First-principles data

[hybrid DFT (HSE06)] MgZnTe₂ (P3m1): theoretical band gap = 2.21 eV
[r²SCANh] In₂₄Al₇SbN₃₂ (P1): theoretical band gap = 0.86 eV
[HSEsol] Mg₈Hg₁₆Cd₇ZnS₃₂ (I4̄2m): theoretical band gap = 1.67 eV
[hybrid DFT (HSE06)] PtAl7W12O48 (P1): theoretical band gap = 2.45 eV
[r²SCAN+U] Li₆Mn₂O₇ (P1̄): theoretical band gap = 2.44 eV
[DD-r²SCANH with spin-orbit coupling] BaZnO₂ (barium zincate) (P3₁21): theoretical band gap = 5.00 eV
[GW (G0W0 from r²SCAN)] PbMg₁₅Ge₈Si₈N₃₂ (P1), start: r²SCAN: theoretical band gap = 2.79 eV
[G0W0 with spin-orbit coupling] AgGaGe₂Se₆ (Cc): theoretical band gap = 2.42 eV [experiment: AgGaGe2Se6 (phase not stated): optical gap 2.29 eV (single crystal, 150 K)]
[HSE06 with spin-orbit coupling] CaZrNi₂As₂ (P6₃/mmc): theoretical band gap = 0.00 eV
[hybrid DFT (HSE06)] Cu₃TeS₃Cl (R3m): theoretical band gap = 1.87 eV
[DD-r²SCANH with spin-orbit coupling] Zn₂In₂O₅ (R3m): theoretical band gap = 3.22 eV [experiment: Zn2In2O5 (phase not stated): band gap 2.8 eV (n-type conducting)]
[DFT (r2SCAN)] Fe₇Ni₃ (P4/mmm): theoretical band gap = 0.00 eV
[r²SCAN+rVV10] Si₂BAs (R3m): theoretical band gap = 0.30 eV
[hybrid DFT (HSE06)] Ag₂₄Mg₇CrF₄₈ (P1̄): theoretical band gap = 0.00 eV
[DFT (r2SCAN)] Y₃Pd₂Au₃ (P4/mmm): theoretical band gap = 0.00 eV
[an optimally tuned hybrid with spin-orbit coupling] MgHgTe₂ (R3m): theoretical band gap = 1.18 eV
[DFT (r2SCAN)] AlGePo (R-3m): theoretical band gap = 0.34 eV
[hybrid DFT (HSE06)] LaMn3Rh4O12 (Im-3): theoretical band gap = 2.44 eV
[DD-RSH-CAM with spin-orbit coupling] HgCd₄Ga₂Se₈ (I4̄m2): theoretical band gap = 1.79 eV
[DD-r²SCANH with spin-orbit coupling] K2CuNbSe4 (Fddd): theoretical band gap = 3.10 eV
[hybrid DFT (HSE06)] ZnBeO₂ (I4̄2d): theoretical band gap = 4.65 eV
[DD-RSH-CAM with spin-orbit coupling] AgCdInSe3 (Cm): theoretical band gap = 1.06 eV
[DD-RSH-CAM with spin-orbit coupling] sulvanite-type copper tantalum selenide (P4̄3m): theoretical band gap = 2.87 eV [experiment: band gap 2.36 eV (powder, optical measurement)]
[hybrid DFT (HSE06)] SiSe (silicon monoselenide) (C2/m): theoretical band gap = 0.32 eV
[hybrid DFT (HSE06)] chalcostibite copper antimony disulfide: theoretical band gap = 1.61 eV [experiment: optical gap 1.4 eV (taken as an indirect edge, at an unstated temperature, by diffuse reflectance, on a powder)]
[HSEsol] InGa15Te8Se32 (I-4): theoretical band gap = 2.19 eV
[an optimally tuned hybrid with spin-orbit coupling] CuNbO₃ (C2/m): theoretical band gap = 2.75 eV [experiment: band gap 2.0 eV]
[hybrid DFT (HSE06)] LuMoO₄ (P2/c): theoretical band gap = 1.64 eV
[hybrid DFT (HSE06)] Li₂ZnSiTe₄ (I4̄2m): theoretical band gap = 1.84 eV
[DFT (r2SCAN)] spodumene (LiAlSi₂O₆): theoretical band gap = 6.46 eV
[hybrid DFT (HSE06)] CdAlSbSe (R3m): theoretical band gap = 1.24 eV
[hybrid DFT (HSE06)] AcNbO₄ (I4₁/a): theoretical band gap = 6.04 eV